Computed values

| Compound | Space group | Case | measured | Method | Remark | Result |
|---|---|---|---|---|---|---|
| Fe7Ir | No. 187 | at a pressure of 4 GPa | - | r2SCAN+rVV10 | - | electronic DOS in a window of about ±0.2 eV centered on the Fermi energy 1.133 states/eV per atom |
| MoSeTe | P-6m2 | -1% biaxial strain in the (0001) plane | - | DFT-LDA | without LO-TO splitting | highest Γ-point phonon frequency 340 1/cm |
| Co4AlSiO8 | No. 216 | +1.2% [111] uniaxial strain | - | PET-OMat-S (machine-learned potential) | - | cell volume per atom 10.0 Å^3/atom |
| ordered Ge0.2Si0.8C | No. 82 | -2% [110] uniaxial strain | - | DFT (PBEsol) | - | cell volume per atom 10.6 Å^3/atom |
| Pt3TeSSe4 | - | sheet, +0.8% uniaxial strain along a shortest lattice vector | - | PET-OMat-S (machine-learned potential) | - | ΔE vs. the undeformed cell 0.414 meV per atom; 2D uniaxial stress σ (positive in tension) 0.429 N/m |
| PdTe2 | P-3m1 | - | formation enthalpy -75.75 kJ/mol (298.15 K, solution calorimetry) | optB88-vdW | doubtful: it includes the strain energy of another functional's geometry | formation energy per atom -0.26 eV per atom |
| Pt3PdSi4 | No. 6 | -1.2% (100) biaxial strain | - | DFT (PBE) | - | electronic DOS in a window of about ±0.2 eV centered on the Fermi energy 0.237 states/eV per atom; ΔE vs. the undeformed cell 3.824 meV per atom; half-trace of the in-plane stress tensor (compression negative) -3.373 GPa |
| ordered In0.5Ga0.5P | No. 156 | P3m1-type order, 38% pairs of dissimilar atoms | - | r2SCAN meta-GGA | doubtful: it includes the strain energy of another functional's geometry | total energy with respect to the P3m1 configuration with 25% unlike-atom pairs 0.116 meV per atom |
| ZrSn2S6 | - | two-dimensional crystal, in the TiSn2S6 lattice | - | HSE03 | - | calculated lowest direct bandgap 2.081 eV |
| ordered Zr0.5Ti0.5N | No. 123 | +1.5% (100) biaxial strain | - | DFT (PBEsol) | - | length of lattice vector c 4.460 Å; ρ_calc 6.359 g/cm3; mean nearest-neighbour distance 2.212 Å; shortest Zr–neighbor distance in the first coordination shell 2.212 Å; maximum first-shell Zr–neighbour separation r_max 2.230 Å; out-of-plane strain ε_⊥ for the (100) orientation -0.953 % |
| Pb2ZrSnO6 | No. 25 | - | - | SevenNet-l3i5 (machine-learned potential) | - | minimum optical phonon frequency ω_min at the Γ point (imaginary modes negative) -60.70 1/cm |
| Sc2GaAl | Cmmm | - | - | DFT-LDA | - | electronic DOS in a window of about ±0.2 eV centered on the Fermi energy 0.576 states/eV per atom; average Fermi velocity 3.096 10⁵ m/s |
| ordered MoSe0.25Te1.75 | No. 156 | - | - | DFT-LDA | - | formation energy per atom -0.26 eV per atom |
| Al6C3As2 | No. 166 | - | - | DFT (PBE) | - | electronic DOS in a window of about ±0.4 eV centered on the Fermi energy 0.134 states/eV per atom |
| ScInAlN3 | No. 156 | -2.25% (10-10) biaxial strain | - | mBJ | - | CBM effective mass 0.69 mₑ |
| TaNb2VO10 | No. 6 | -2.4% [010] uniaxial strain | - | HSE06 hybrid DFT | - | calculated bandgap energy 2.95 eV |
| TaCdSe2 | No. 187 | - | - | rev-vdW-DF2 | - | minimum optical phonon frequency ω_min at the Γ point (imaginary modes negative) 26.53 1/cm |
| ReMn2Cu3Al6 | C2/m | +4.5% uniaxial strain along [001] | - | PET-OMat-S (machine-learned potential) | - | cell volume per atom 13.8 Å^3/atom |
| HfPtPd2Ge2 | P2/m | +1.2% shear strain between [100] and [010] | - | DFT (PBE) | - | electronic DOS in a window of about ±0.4 eV centered on the Fermi energy 0.558 states/eV per atom; ΔE vs. the undeformed cell 0.278 meV per atom; τ 0.446 GPa |
| MgCdPb2O4 | No. 99 | at a pressure of 6 GPa | - | rev-vdW-DF2 | - | cell volume per atom 15.2 Å^3/atom |
| Janus SnSSe | P3m1 | -0.75% biaxial strain in the (0001) plane | - | PBE+D3(BJ) | without LO-TO splitting | highest Γ-point phonon frequency 312 1/cm |
| MgCd5S6 | No. 156 | in the MgCd5Se6 lattice | - | DFT (PBEsol) | - | mean nearest-neighbour distance 2.618 Å; ⟨d⟩ from the S site to its 4 NNs 2.627 Å |
| ScInN2 | R-3m | +2% biaxial strain in the (10-10) plane | - | PET-OMAD-S+D3(BJ) (machine-learned potential) | - | cell volume per atom 11.9 Å^3/atom |
| In4TeSeS2 | No. 156 | - | - | DFT-LDA | doubtful: the gap is so narrow that the bands may be crossed or inverted | calculated lowest direct bandgap 0.113 eV |
| VAl3O6 | No. 146 | -2% (0001) biaxial strain | - | DFT (PBEsol) | - | net spin moment 0.20 μ_B/atom |
| CoNi4Si10 | No. 71 | - | - | PET-OMat-S (machine-learned potential) | without LO-TO splitting | highest Γ-point phonon frequency 393 1/cm |
| KAuMnS2 | No. 119 | - | - | DFT (PBEsol) | not the ground state | minimum optical phonon frequency ω_min at the Γ point (imaginary modes negative) 19.52 1/cm |
| TlI | - | two-dimensional crystal, +1.5% equibiaxial in-plane strain | - | DFT (PBEsol) | - | calculated bandgap energy 2.54 eV |
| MnFe2Co2Ni7 | Pmmm | -3% biaxial strain in the (001) plane, other dimensions held | - | DFT (PBE) | - | calculated bandgap energy 0.00 eV |
| AlN | No. 225 | - | AlN (F-43m): smallest direct gap 5.93 eV (film, spectroscopic ellipsometry) | revPBE+D3(BJ) | - | calculated lowest direct bandgap 6.195 eV |
| L12 Ni3Fe | Pm-3m | -0.5% uniaxial strain along [001] | - | MACE-MPA-0 (machine-learned potential) | - | ΔE vs. the undeformed cell 0.168 meV per atom; σ_uniaxial (tensile > 0) -0.960 GPa |
| cubic PbHfO3 | No. 221 | relaxed from Pm-3m | PbHfO3 (Pbam): volume 13.97 Å³/atom (diffraction) | DFT-LDA | - | cell volume per atom 13.6 Å^3/atom |